Computed values

HISS+SOC run on SnNi3 (I4/mmm, #139) finished: mean atomic volume = 12.3 A^3/atom [observed: SnNi3 (Fm-3m): volume 13.37 Å³/atom (diffraction)]
GGA-PBEsol run on Zn5MgTe6 (P3m1, #156) finished: mean atomic volume = 28.8 A^3/atom
r²SCAN run on Pb3P4 (P-43m, #215) finished: mean atomic volume = 27.6 A^3/atom
HSE06+D3(BJ) run on WSSe (R3m, #160), biaxially strained by +0.5% in the (0001) plane finished: mean atomic volume = 17.8 A^3/atom
r²SCAN run on AlScCO (P63mc, #186) finished: mean atomic volume = 11.6 A^3/atom [observed: AlScCO (R-3m): volume 11.55 Å³/atom (293 K, diffraction)]
GGA-PBEsol run on LuCsSe2 (P63/mmc, #194) finished: mean atomic volume = 29.9 A^3/atom
PET-OMat-S (machine-learned potential) run on MgCaRb2As2 (P-4m2, #115) finished: mean atomic volume = 32.5 A^3/atom
SevenNet-0 (machine-learned potential) run on FeCoO3 (R3c, #161) finished: mean atomic volume = 10.0 A^3/atom